Simulation summary

Task: estimate the PBE+U result for F12Mn3Rb2Zr [#166].
Answer: V/N 19.0 A^3/atom

Q: What does MACE-MPA-0+D3(BJ) (machine-learned potential) give for lithium hydroxide (LiOH) [#63]?
A: The V/N is 7.6 A^3/atom.
Measurements on LiOH (P4/nmm) find a volume of 9.08 Å³/atom (diffraction).

Q: What does GGA-PBE give for CoPdPtRu [#47]?
A: The net magnetic moment μ is 0.83 μ_B/atom.

Task: estimate the GGA-PBEsol result for B2 YZn [Pm-3m].
Answer: mean carrier speed at the Fermi energy 2.911 10⁵ m/s

Q: What does GGA-PBE give for La4O12Zr3 [#148] (+0.8% biaxial strain in the (10-10) plane)?
A: The lattice parameter c is 27.17 Å, the theoretical density is 6.289 g/cc, the average nearest-neighbor distance is 2.160 Å, the distance from oxygen to the closest atom in its first coordination shell is 2.068 Å, the first-shell O bond distance (max.) is 2.444 Å and the out-of-plane strain ε⊥ for the (10-10) orientation is -0.590 %.

Task: estimate the SCAN result for AlC2V [#156].
Answer: DOS within ~0.4 eV of EF 0.293 states/eV per atom, spin polarisation in the vicinity of the Fermi level 32.82 % and largest single-site spin moment (m_max) 0.622 μB

Task: estimate the GGA-PBEsol result for BaCaO6Ru2 [#123] (on the lattice of BaCaSn2O6).
Answer: DOS within ~0.2 eV of EF 0.497 states/eV per atom, spin polarisation in the vicinity of the Fermi level -1.56 % and largest single-site spin moment (m_max) 1.395 μB

Task: estimate the GGA-PBEsol result for calcite-type InBO3 [R-3c] (-1.5% biaxial strain in the (0001) plane).
Answer: out-of-plane strain ε⊥ for the (0001) orientation 1.899 %

Q: What does GGA-PBE give for O8TiZr3 [#38] (-0.5% uniaxial strain along [100])?
A: The lattice parameter a is 3.564 Å, the lattice parameter b is 7.146 Å, the lattice parameter c is 10.59 Å, the theoretical density is 5.534 g/cc, the average nearest-neighbor distance is 2.010 Å and the distance from oxygen to the closest atom in its first coordination shell is 1.939 Å.

Task: estimate the GGA-PBEsol result for SnWO5 [Cm] (at 10 GPa).
Answer: theoretical energy band gap 1.88 eV

Task: estimate the r2SCAN+rVV10 result for Ge2MgO5Zr [#156].
Answer: hole conductivity effective mass (directional harmonic mean) 4.270 m_e

Task: estimate the PBEsol+U result for cubic perovskite CaMoO3 [#221] (remark: without LO-TO splitting).
Answer: highest-frequency Γ mode without LO–TO splitting 702 cm-1

Q: What does PET-OMat-S (machine-learned potential) give for Cu2HfZr3 [#10] (+1.5% shear strain between [001] and [010])?
A: The energy relative to the unstrained structure is 0.721 meV per atom and the shear stress τ is 0.793 GPa.

Q: What does GGA-PBEsol give for BiN4NbZn2 [#6]?
A: The V/N is 13.1 A^3/atom.

Q: What does MEAM (force field) give for platinum (Pt) [#225] (-1.5% biaxial strain in the (001) plane)?
A: The V/N is 14.9 A^3/atom.
Experimentally, unstrained Pt (Fm-3m) has a volume of 15.08 Å³/atom (diffraction).

Q: What does r2SCAN+D3(BJ) give for barium aluminum tantalate (Ba2AlTaO6) [#225] (started as C2/m)?
A: The E_form is -3.35 eV per atom.

Task: estimate the GGA-PBE result for a sheet of FeI2 (+0.5% biaxial strain in its plane) (remark: not the ground state).
Answer: DOS within ~0.2 eV of EF 1.111 states/eV per atom, spin polarisation in the vicinity of the Fermi level -99.98 %, largest single-site spin moment (m_max) 3.459 μB, energy relative to the unstrained structure 0.515 meV per atom and mean normal membrane stress (tension positive) 0.210 N/m

Task: estimate the GGA-PBEsol result for Al2Ga [#139].
Answer: V/N 16.4 A^3/atom

Q: What does GGA-PBEsol give for alpha-quartz SiO2 [P3221] (+1% biaxial strain in the (0001) plane)?
A: The lowest optical-branch frequency at the BZ center (negative for an imaginary mode) is 115.2 cm-1 and the mean high-frequency relative permittivity is 2.455.
Experiment gives unstrained SiO2 (α-quartz, P3121) an electronic permittivity of 2.4.

Q: What does DFT-LDA give for S4SnTi [#82] (remark: doubtful)?
A: The total (electronic + ionic) dielectric constant is 13.6.

Task: estimate the GGA-PBE result for K3BiSbCl9 [P3m1].
Answer: theoretical density 2.650 g/cc, average nearest-neighbor distance 2.789 Å, lattice parameter a 7.668 Å, lattice parameter c 9.438 Å and average K-site bond length (12 nearest neighbors) 3.841 Å

Task: estimate the GGA-PBE result for Al3Co8Zn2 [#161].
Answer: E_form -0.11 eV per atom

Q: What does PET-OMat-S (machine-learned potential) give for HgPb3Se4 [#166] (remark: without LO-TO splitting)?
A: The highest-frequency Γ mode without LO–TO splitting is 146 cm-1.

Q: What does GGA-PBEsol give for GeSi5 [#12]?
A: The E_form is 0.01 eV per atom.